We ran SevenNet-l3i5 (machine-learned potential) on LaYAl2O6 [R32] and found that its formation energy is -3.29 eV per atom.
When orthorhombic SnPb<sub>3</sub>S<sub>2</sub>Se<sub>2</sub> [Pmm2] (under uniaxial strain of +0.5% in the [100] direction) is calculated with vdW-DF-C09 (remark: doubtful: the gap is so narrow that the bands may be crossed or inverted), the calculated smallest direct gap is 0.057 eV.
When Bi2FeAlO6 [P4/mmm] is calculated with LDA (remark: doubtful: it includes the strain energy of another functional's geometry), the formation energy is -1.95 eV per atom.
We ran HSE on rhombohedral Pb<sub>4</sub>SSe<sub>3</sub> [R-3m] (using the Ba<sub>4</sub>SSe<sub>3</sub> cell parameters) and found that its calculated smallest direct gap is 1.388 eV.
We ran r²SCAN on monoclinic Al<sub>6</sub>Ga<sub>2</sub>N<sub>6</sub>AsP [Cm] (under uniaxial strain of +3% in the [100] direction) and found that its volume is 13.2 Å³ per atom.
We ran r2SCAN+rVV10 on tetragonal Cu<sub>3</sub>IrSc<sub>4</sub> [I4/mmm] (I4/mmm ordering, 50% unlike pairs) and found that its density of states within about 0.4 eV of the Fermi level is 0.644 states/eV per atom and its energy relative to the P4/mmm order is -16.41 meV/atom.
When triclinic C<sub>16</sub>H<sub>8</sub>F<sub>6</sub>O<sub>6</sub>S<sub>2</sub> [P-1] is calculated with GGA-PBEsol, the calculated band gap is 1.96 eV.
We ran r2SCAN+rVV10 on cubic NiTi<sub>7</sub> [Im-3m] and found that its density of states within about 0.2 eV of the Fermi level is 1.895 states/eV per atom.
We ran LDA on rhombohedral CsRb<sub>4</sub>H<sub>5</sub> [R-3m] (remark: doubtful: it includes the strain energy of another functional's geometry) and found that its formation energy is -0.39 eV per atom.
We ran HSE06+D3 on monoclinic C<sub>5</sub>H<sub>4</sub>N<sub>2</sub>O<sub>2</sub> [P2<sub>1</sub>/m] (under uniaxial strain of -1% in the [010] direction) and found that its longest distance from N to its first shell of neighbours is 1.332 Å and its mean transverse strain is 0.012 %.
We ran PBEsol+DMFT on Hf3Zr3FeBi2 [P-62m] and found that its largest lasting moment of a d shell in the paramagnet is 0.400 μB, its largest instantaneous moment of a d shell is 1.791 μB and its mass enhancement of the quasiparticles is 1.133.
When orthorhombic Al<sub>6</sub>CoRu<sub>4</sub>Fe [Amm2] is calculated with r²SCAN (remark: not the ground state), the magnetic moment is 0.23 μB per atom.
We ran HSE06+D3(BJ) on Sb4Se3Te3 [R-3m] (remark: doubtful: it includes the strain energy of another functional's geometry) and found that its formation energy is -0.18 eV per atom.
When AuZnI3 [C2/m] is calculated with vdW-DF (remark: doubtful: the cell's symmetry or starting geometry may have kept it from a lower structure), the calculated band gap is 1.03 eV.
We ran PET-MAD-S 1.6 (machine-learned potential) on monoclinic Cu<sub>3</sub>AsSe<sub>4</sub> [Pc] and found that its bulk modulus is 43 GPa.
When rhombohedral Sn<sub>6</sub>AuPd<sub>3</sub> [R-3m] is calculated with GGA-PBEsol, the lowest optical phonon at the zone centre (negative if imaginary) is 39.00 cm⁻¹.
We ran WC on tetragonal In<sub>5</sub>AuSc [P4/mmm] and found that its calculated band gap is 0.00 eV.
When trigonal PbTiScN [P-3m1] is calculated with PET-MAD-S 1.6 (machine-learned potential) (remark: without LO-TO splitting), the highest zone-center phonon is 474 cm⁻¹.
We ran GGA-PBEsol on triclinic Cd<sub>4</sub>Mg<sub>2</sub>Se<sub>5</sub>S [P1] and found that its calculated smallest direct gap is 1.143 eV.
When orthorhombic Ag<sub>2</sub>PbGeO<sub>4</sub> [I222] (P = 4 GPa) is calculated with mTASK, the electron effective mass is 0.69 electron masses.
When TiMo2Se2Te4 [P-6m2] is calculated with OFR2 (remark: doubtful: it includes the strain energy of another functional's geometry), the formation energy is -0.57 eV per atom.
When rhombohedral SnZrNi<sub>2</sub>O<sub>6</sub> [R3] (AFM stacking of FM (0001) layers) is calculated with sX-LDA, the calculated smallest direct gap is 5.189 eV and the largest spin moment on one atom is 1.805 μB.
We ran GGA-PBEsol on tetragonal PbCs<sub>2</sub>F<sub>2</sub>Br<sub>4</sub> [I4/mmm] (using the Cs<sub>2</sub>PbF<sub>2</sub>Cl<sub>4</sub> cell parameters) and found that its calculated smallest direct gap is 0.472 eV.
We ran rev-vdW-DF2 on NbTi4N5 [I4/mmm] and found that its density of states within about 0.2 eV of the Fermi level is 0.420 states/eV per atom.
We ran r²SCAN on tetragonal FeV<sub>4</sub>Te<sub>4</sub> [I4/m] and found that its magnetic moment is 0.22 μB per atom.
We ran r2SCAN+SOC on 1T-Gd<sub>2</sub>CCl<sub>2</sub> [P-3m1] and found that its electron effective mass is 0.36 electron masses.
When A15 Mo<sub>3</sub>Ge [Pm-3n] (P = 1.5 GPa) is calculated with MACE-MPA-0 (machine-learned potential), the volume is 15.2 Å³ per atom.
We ran SevenNet-0 (machine-learned potential) on IrPt4Ni3Si4 [Pm] and found that its lowest optical phonon at the zone centre (negative if imaginary) is 33.86 cm⁻¹.
In the lab, unstrained C6Cl4O2 (P21/c) shows a volume of 17.01 Å³/atom (100 K, diffraction). When p-chloranil (C<sub>6</sub>Cl<sub>4</sub>O<sub>2</sub>) (under biaxial strain of +0.75% in the (001) plane) is calculated with r2SCAN+D3(BJ), the volume is 16.7 Å³ per atom.
We ran B1WC on stannite CdCu<sub>2</sub>GeTe<sub>4</sub> (under uniaxial strain of -1% in the [001] direction) and found that its calculated band gap is 0.67 eV.
When Cu3BiS4 [P-43m] is calculated with r²SCAN, the density is 5.415 g/cm³, the mean distance to the nearest neighbour is 2.330 Å, the lattice constant a is 5.450 Å and the mean distance from the Bi site to its 4 nearest neighbours is 2.595 Å.
We ran rVV10 on AuSnBi [F-43m] and found that its bulk modulus is 60 GPa.